Computed values

formula	space group	system	functional	remark	result	measured
NaCl-type KI	-	-	r2SCAN	-	unit cell dimension a 7.098 Å	a = 7.05 Å (298 K)
anatase TiO2	I41/amd	-	vdW-DF-cx	-	calculated smallest direct band-gap energy E$_{g}$,dir 2.43 eV	smallest direct gap = 3.5 eV (anatase)
Cs$_{2}$CdGe$_{3}$S$_{8}$	P2$_{1}$2$_{1}$2$_{1}$	-	revPBE+D3	-	unit cell dimension a 7.418 Å; b-axis lattice constant 12.210 Å; cell parameter along the c axis 17.105 Å	a = 7.419, b = 12.51, c = 17.084 Å (293 K, diffraction, on the paper's own axes)
Fe$_{2}$As	P4/nmm	-	r2SCAN	-	bulk elastic modulus 114 GPa	bulk modulus = 168.6 GPa (high-pressure synchrotron X-ray diffraction)
CrSi	P2$_{1}$3	-	PBE+D3	-	net magnetization 0.0 μB/atom	-
RbOs2O6	Fd-3m	-	r2SCANh	-	unit cell dimension a 10.086 Å	a = 10.108 Å (2 K, diffraction)
Zr$_{5}$Ge$_{3}$	P6$_{3}$/mcm	-	vdW-DF3-opt2	-	unit cell dimension a 8.052 Å; cell parameter along the c axis 5.582 Å	a = 8.01 Å (D8_8)
Y$_{3}$Al$_{5}$O$_{12}$ garnet	-	-	r2SCAN+D4	without LO-TO splitting	maximum zone-center phonon frequency (no LO-TO splitting) 874 1/cm	highest zone-centre phonon = 857 cm⁻¹ (garnet, powder, 300 K, Raman spectroscopy)
CeAl$_{2}$	Fd-3m	-	vdW-DF3-opt2	-	mean atomic volume 21 Å³ per atom	volume = 21.74 Å³/atom (diffraction)
CsPbI2Br	Pnma	-	r2SCANh	-	unit cell dimension a 9.036 Å; b-axis lattice constant 11.702 Å; cell parameter along the c axis 8.683 Å	-
linnaeite (Co$_{3}$S$_{4}$)	-	-	vdW-DF-cx	-	calculated electronic band gap 0.0 eV	-
InI	Cmcm	on the r2SCAN+rVV10 structure	r2SCAN0	-	calculated electronic band gap 2.2 eV	-
YB$_{4}$	P4/mbm	-	HSE06+D3	-	formation energy from the elements -0.7 eV atom⁻¹	formation enthalpy = -261.7 kJ/mol (UB4 type, 298 K, reaction calorimetry with Pt)
Bi$_{7}$O$_{5}$F$_{11}$	C2	on the r2SCAN structure	HISS	-	calculated electronic band gap 5.9 eV	band gap = 4.05 eV (UV-vis diffuse reflectance)
RbInS$_{2}$	C2/c	-	B3LYP	-	calculated smallest direct band-gap energy E$_{g}$,dir 3.29 eV	-
Na2Ti2Sb2O	I4/mmm	-	optB88-vdW	-	mean atomic volume 20 Å³ per atom	volume = 20.40 Å³/atom (diffraction)
chalcopyrite AgInS$_{2}$	-	-	BEEF-vdW	-	calculated electronic band gap 0.5 eV	band gap = 1.9 eV (chalcopyrite, 298 K, low-temperature form)
laurite (RuS$_{2}$)	-	-	PBE	-	mean atomic volume 15 Å³ per atom	volume = 14.72 Å³/atom (diffraction)
zinc-blende GaAs	F-43m	-	revPBE+D3	-	P-wave velocity 4.90 km s⁻¹; transverse sound velocity v$_{t}$ 2.85 km s⁻¹; θ$_{Debye}$ 330 K	longitudinal speed of sound = 5.15 km/s (acoustic velocity for backward Brillouin scattering), transverse speed of sound = 3.35 km/s (single crystal, 300 K, piezoelectrically active shear mode), Debye temperature = 350 K
KV$_{4}$O$_{10}$	Cmcm	-	PBE	-	formation energy from the elements -2.4 eV atom⁻¹	-
BaMnF$_{4}$	Cmc2$_{1}$	-	LAK	-	calculated electronic band gap 3.2 eV	-
La5Si3	I4/mcm	-	HSEsol	-	unit cell dimension a 7.959 Å; cell parameter along the c axis 13.728 Å	a = 7.976, c = 14.107 Å (diffraction)
orthorhombic ZnSb	-	-	PBE0	-	formation energy from the elements -0.1 eV atom⁻¹	formation enthalpy = -3.6 kcal/mol (298 K)
SnF$_{4}$	I4/mmm	-	vdW-DF-cx	-	formation energy from the elements -2.4 eV atom⁻¹	formation enthalpy = -1188 kJ/mol (298.15 K)